Computed values

Fe-Pd-Cu compound FePd$_2$Cu [P4/mmm, tetragonal], uniaxial strain ε = +1.5% along [001] / EAM (force field) / cell volume per atom: 13.4 A^3/atom
Nb2CuC [R-3m] / optB88-vdW / cell volume per atom: 14.0 A^3/atom
gamma-BrCu [F$\bar{4}$3m, cubic] / DFT-LDA / cell volume per atom: 21.4 A^3/atom; vs measured: volume 23.03 Å³/atom (diffraction)
C$_4$Si$_2$VW [P3m1, trigonal] / BLYP / cell volume per atom: 11.8 A^3/atom